Computed values

When a substitutional Hg impurity at the B site in copper(I) tetracyanoborate in P-43m (1 out of 4) is calculated with r2SCAN, the cell spin magnetic moment is 1 μ_B and the largest on-site spin moment is 0.212 μ_B.
When a substitutional Cl impurity at the Te site in AgPd2Te4 in I4_1/amd (1 out of 16) is calculated with SOGGA, the N(E) within ~0.4 eV of E_F is 0.559 states/eV per atom.
We ran PET-OMat-S (machine-learned potential) on IrRu2Sc3 in P-3m1 and found that its C44 is 69.15 GPa, its Poisson's ratio (Voigt–Reuss–Hill average) is 0.325, its polycrystalline longitudinal sound velocity is 5.091 km/s, its transverse wave speed c_T in a polycrystalline solid is 2.595 km/s and its θ_D from the mean sound velocity is 339.4 K.
When Pt2La3Ca(110) surface in Pmc2_1 (13.0 Å thin film) is calculated with vdW-DF-cx, the N(E) within ~0.2 eV of E_F is 0.975 states/eV per atom.
We ran PET-OMat-S (machine-learned potential) on Zr4Ru3PtGe4 in Pm and found that its isotropic shear modulus μ (Hill approximation) is 64.99 GPa, its E_VRH is 172.3 GPa, its highest Γ-point phonon frequency of the simulation cell is 277.0 cm-1, its ZrRuGe–ZrPtGe mixing energy (Pnma endmembers as reference) is 0.765 meV/atom, its Poisson's ratio (Voigt–Reuss–Hill average) is 0.325 and its polycrystalline longitudinal sound velocity is 5.187 km/s.
When a substitutional Sb impurity at the Si site in strontium metasilicate in Pna2_1 (1 out of 8) is calculated with r²SCAN+rVV10, the energy of substitution is 6.63 eV.
In the lab, H2CdO2 (P-3m1) shows a band gap of 4.45 eV (nanostructure, 40 nm, optical absorption). We ran HSE06 on gamma-H2CdO2 and found that its calculated largest gap near E_F is 3.429 eV and its calculated energy gap between occupied and unoccupied states is 3.429 eV.
When InAuRh2 in P4/mmm is calculated with PET-OMAD-S (machine-learned potential), the bulk modulus is 187 GPa.
We ran r2SCAN on a neutral vacant B site in B4PAsSb2 in I-42m (periodic cell with 32 atoms) and found that its average nearest-neighbor outward relaxation at the defect site is 0.013 Å and its largest displacement of a host atom is 0.175 Å.
When PtSrAs in I4_1md is calculated with PBEsol, the N(E) within ~0.2 eV of E_F is 0.382 states/eV per atom.
We ran vdW-DF2 on lutetium pyrosilicate(010) surface in P2_1/c (5.3 Å thin film) and found that its ionization energy is 6.79 eV.
When the (110) surface of Ti3Mo in Imma (9.0 Å film) is calculated with r2SCAN (remark: doubtful: it includes the strain energy of another functional's geometry), the surface energy per unit area is 2.03 J/m2.
When AlPtNb6 in Pm-3 is calculated with PBEsol+DMFT, the largest long-lived d-shell local moment in the paramagnetic state is 0.177 μ_B, the largest unscreened (instantaneous) d-shell local moment is 1.743 μ_B and the QP mass enhancement is 1.139.
When TiZrSi in P31m is calculated with r2SCAN, the unit-cell parameter a is 7.029 Å and the unit cell dimension c is 3.703 Å.
When Cu2KRbH4 in F-43m is calculated with HSE06, the E_form is -0.12 eV atom⁻¹.
When NbOBr2 in P-1 is calculated with r²SCAN+D3(BJ), the unit-cell parameter a is 3.871 Å, the unit cell dimension b is 7.016 Å, the unit cell dimension c is 7.245 Å, the ρ_calc is 4.877 g cm⁻³, the average nearest-neighbor distance is 2.227 Å and the average layer spacing d_avg is 6.739 Å.
When a substitutional Zn impurity at the Co site (site 3 of 4) in Co7RuNb2Ta2 in C2/m (1 out of 21) is calculated with MACE-MPA-0 (machine-learned potential), the energy of substitution is 0.31 eV.
When Ga3Pd2PtMg3 in P-62m is calculated with PBEsol, the C11 is 140.6 GPa, the C12 is 92.61 GPa, the C13 is 102.7 GPa, the C33 is 72.43 GPa and the C44 is 55.99 GPa.
When Ni4LaCaGe2(11-20) surface in P-6m2 (8.1 Å thin film) is calculated with PBEsol, the surface energy per unit area is 1.46 J/m2.
When Ge substituting for Ga in Ti6Ga2P in P-62m (1 in 6) is calculated with vdW-DF3-opt2, the N(E) within ~0.4 eV of E_F is 0.899 states/eV per atom.
We ran HSE06 on a neutral Cu-on-U antisite defect in Cu5U in F-43m (periodic cell with 24 atoms) and found that its N(E) within ~0.4 eV of E_F is 0.352 states/eV per atom, its spin polarization P close to the Fermi level is 10.24 % and its largest on-site spin moment is 1.955 μ_B.
When BiInSb2Se6 in Cm is calculated with HSE06+D3 (remark: doubtful), the hole effective mass (harmonic mean over directions) is 0.712 m₀.
When a substitutional Ni impurity at the Si site (next to 3 Co, 3 Mo, 1 Ru and 3 Si) in Co2RuMo3Si3 in P3m1 (1 out of 12) is calculated with HSE06 (remark: doubtful: the cells may differ in a second way, such as a distortion that only some of them made, so their differences needn't come from the stated change), the N(E) within ~0.4 eV of E_F is 0.394 states/eV per atom.
We ran r²SCAN+rVV10 on a substitutional Co impurity at the Cu site in CuBaPS4 in I-4 (1 out of 4) and found that its cell spin magnetic moment is 2 μ_B and its largest on-site spin moment is 1.816 μ_B.
We ran r²SCAN+rVV10+SOC on Al2HfMg in P4/mmm and found that its N(E) within ~0.4 eV of E_F is 0.307 states/eV per atom.
Experimentally, undoped Mg2SiO4 (forsterite, Pnma) has a band gap of 8.8 eV. We ran HSE06 on a substitutional Rh impurity at the Mg site in magnesium orthosilicate in Fd-3m (1 out of 8) and found that its calculated largest gap near E_F is 1.756 eV, its calculated energy gap between occupied and unoccupied states is 1.756 eV, its cell spin magnetic moment is 1 μ_B and its largest on-site spin moment is 0.739 μ_B.
When Tl substituting for In in Rh3In in I4/mmm (1 in 8) is calculated with PBEsol, the N(E) within ~0.4 eV of E_F is 1.046 states/eV per atom.
We ran PET-OMAD-S (machine-learned potential) on Ag4PdCa5 in P4/mmm and found that its atomic volume is 23.4 A^3/atom.
When a substitutional Au impurity at the Pd site (13-fold site) in ordered Ba0.2Ca0.8Pd in P4/mmm (1 out of 20) is calculated with r2SCAN, the unit-cell parameter a is 3.584 Å, the unit cell dimension c is 17.87 Å, the avg. dopant–NN distance (13 neighbors) is 3.333 Å and the volumetric strain based on volume per atom is 0.457 %.
When AlZr2N(11-20) surface in R-3m (6.4 Å thin film) is calculated with r2SCAN, the work function Φ is 3.01 eV.
When a substitutional Zr impurity at the Hf site in Pt9TaHf2 in P4/mmm (1 out of 4) is calculated with PBEsol, the N(E) within ~0.4 eV of E_F is 0.636 states/eV per atom.
When a neutral Pt-on-Sc antisite defect (next to 8 Pt and 6 Sc) in GaPt4Sc5 in P4/mmm (periodic cell with 40 atoms) is calculated with r2SCAN, the N(E) within ~0.4 eV of E_F is 0.507 states/eV per atom.